ScAu2F5 in No. 71, under an applied pressure of 6 GPa by vdW-DF-cx → DOS near EF (about ±0.2 eV) 0.240 states/eV per atom
NbTaRuC in P-6m2 by LDA → DOS near EF (about ±0.2 eV) 0.577 states/eV per atom
MgCa3 in No. 187 by GGA-PBEsol → DOS near EF (about ±0.2 eV) 1.207 states/eV per atom, direction-averaged ωp 3.482 eV, ab-plane unscreened plasma frequency 3.153 eV, bare c-axis plasma frequency ωp,c 4.061 eV, ρ0λ averaged over transport directions 17.11 10⁻¹⁶ Ω m², in-plane ρ0 × λ (⊥ c) 19.63 10⁻¹⁶ Ω m²
CdLiRbF6 in No. 149 by LDA → DOS near EF (about ±0.2 eV) 1.098 states/eV per atom
Al5Ni4Pt in No. 123 by HSE → DOS near EF (about ±0.2 eV) 0.299 states/eV per atom
Y3MgO in No. 47 by rMS-RPBEl → DOS near EF (about ±0.2 eV) 0.771 states/eV per atom
Ga3RuCaLi in No. 160, (0001) plane strained biaxially by +1.5% by GGA-PBEsol → DOS near EF (about ±0.2 eV) 0.636 states/eV per atom, half-trace of the in-plane stress tensor (compression negative) 2.051 GPa
GaAl3N2As2 in Cm by r²SCAN → DOS near EF (about ±0.2 eV) 0.018 states/eV per atom
SnRhTi in No. 194 by GGA-PBEsol → DOS near EF (about ±0.2 eV) 0.687 states/eV per atom, polycrystalline shear modulus in the Voigt-Reuss-Hill approximation 51.36 GPa, polycrystalline Young's modulus (Hill) 139.9 GPa, C11 281.5 GPa, C12 163.3 GPa, C13 94.87 GPa
Sr2RuZnO6 in I4/m by GGA-PBEsol → DOS near EF (about ±0.2 eV) 0.431 states/eV per atom, spin polarization near the Fermi level 93.04 %, C11 224.5 GPa, C12 86.77 GPa, C13 122.4 GPa, C33 217.8 GPa
Co5Al4Ge in P4/mmm by BEEF-vdW → DOS near EF (about ±0.2 eV) 0.469 states/eV per atom, spin polarization near the Fermi level 33.41 %, highest spin moment of any atom 0.646 μ_B
TiV in Imma by LAK → DOS near EF (about ±0.2 eV) 1.444 states/eV per atom, mean magnitude of the group velocity on the Fermi surface 2.236 10⁵ m/s
Ni2In-type CoMnGe by GGA-PBEsol → DOS near EF (about ±0.2 eV) 0.756 states/eV per atom, spin polarization near the Fermi level -7.29 %, highest spin moment of any atom 2.456 μ_B [observed: ordered moment = 2.4 μB (hexagonal Ni2In-type, for Mn, NMR)]
Cu2GeTe3 in Imm2, -2% biaxial strain in the (010) plane by PBEsol+D3(BJ) → DOS near EF (about ±0.2 eV) 0.176 states/eV per atom
1T-NbTe2 by BEEF-vdW → DOS near EF (about ±0.2 eV) 0.714 states/eV per atom, mean magnitude of the group velocity on the Fermi surface 4.062 10⁵ m/s
PdNiCaSi2 in No. 119 by r²SCAN → DOS near EF (about ±0.2 eV) 0.539 states/eV per atom
GaLiGe in No. 216 by optB88-vdW → DOS near EF (about ±0.2 eV) 0.040 states/eV per atom
Al6CuRu in No. 65 by HSE → DOS near EF (about ±0.2 eV) 0.278 states/eV per atom
Mn2CrSi in No. 225, constrained to the WMn2Si lattice by GGA-PBEsol → DOS near EF (about ±0.2 eV) 0.995 states/eV per atom, mean magnitude of the group velocity on the Fermi surface 1.866 10⁵ m/s, spin polarization near the Fermi level -54.29 %, highest spin moment of any atom 0.504 μ_B
VAu4 in I4/mmm by r²SCAN → DOS near EF (about ±0.2 eV) 0.618 states/eV per atom
AlV in No. 65 by GGA-PBEsol → DOS near EF (about ±0.2 eV) 0.625 states/eV per atom, mean magnitude of the group velocity on the Fermi surface 3.674 10⁵ m/s, polycrystalline shear modulus in the Voigt-Reuss-Hill approximation 84.98 GPa, polycrystalline Young's modulus (Hill) 215.3 GPa, Poisson's ratio (Hill) 0.267, longitudinal sound speed in the polycrystalline material 7.565 km/s
NaCl-type GaTe by GGA-PBEsol → DOS near EF (about ±0.2 eV) 0.388 states/eV per atom, mean magnitude of the group velocity on the Fermi surface 11.75 10⁵ m/s
PdSi2 in No. 225 by r²SCAN → DOS near EF (about ±0.2 eV) 0.276 states/eV per atom, mean magnitude of the group velocity on the Fermi surface 8.394 10⁵ m/s
PtNi5 in P-6m2, +1.5% biaxial strain in the (0001) plane by MS-B86bl → DOS near EF (about ±0.2 eV) 1.069 states/eV per atom, spin polarization near the Fermi level -68.76 %, highest spin moment of any atom 0.925 μ_B, half-trace of the in-plane stress tensor (compression negative) 5.161 GPa
ZnIrTiY in No. 216 by LDA → DOS near EF (about ±0.2 eV) 0.798 states/eV per atom, mean magnitude of the group velocity on the Fermi surface 2.784 10⁵ m/s
GaLaInCa in No. 216 by GGA-PBEsol → DOS near EF (about ±0.2 eV) 0.754 states/eV per atom, mean magnitude of the group velocity on the Fermi surface 4.761 10⁵ m/s, polycrystalline shear modulus in the Voigt-Reuss-Hill approximation 26.30 GPa, polycrystalline Young's modulus (Hill) 66.76 GPa, C11 66.50 GPa, C12 39.04 GPa
VPt in P4/mmm by HSE12s → DOS near EF (about ±0.2 eV) 0.437 states/eV per atom, mean magnitude of the group velocity on the Fermi surface 6.853 10⁵ m/s
Cu2Mo in No. 227, constrained to the MoNi2 lattice by MS2 → DOS near EF (about ±0.2 eV) 0.793 states/eV per atom
WTaSSe3 in No. 156 by HSE12s → DOS near EF (about ±0.2 eV) 0.390 states/eV per atom
TiNb2Pt in P42/mmc by PBEsol+SOC → DOS near EF (about ±0.2 eV) 0.759 states/eV per atom
InAgNi in No. 74 by r²SCAN → DOS near EF (about ±0.2 eV) 0.428 states/eV per atom, direction-averaged ωp 3.408 eV, ρ0λ averaged over transport directions 21.95 10⁻¹⁶ Ω m²
ZnRh2Ti in No. 123 by HSE → DOS near EF (about ±0.2 eV) 0.163 states/eV per atom, mean magnitude of the group velocity on the Fermi surface 3.890 10⁵ m/s, polycrystalline shear modulus in the Voigt-Reuss-Hill approximation 94.17 GPa, polycrystalline Young's modulus (Hill) 244.7 GPa, C11 329.4 GPa, C12 166.7 GPa